Calculated properties

At the HSE06 level, YBa3 (No. 123) shows a theoretical bandgap of 0.00 eV. According to PBEsol, Mg2Cd3SeTe4 (No. 119) (at 1 GPa) has a volume of 31.5 Å^3/atom. At the r²SCAN level, Ba3Zn2P4 (C2/m) shows a volume of 25.9 Å^3/atom. According to HSE06, tetragonal STO (-1% uniaxial strain along [100]) has a theoretical smallest valence-to-conduction band gap at the same k-point of 3.381 eV. In the lab, unstrained SrTiO3 (perovskite, I4/mcm) shows a band gap of 3.26 eV (single crystal, 3 K, optical absorption).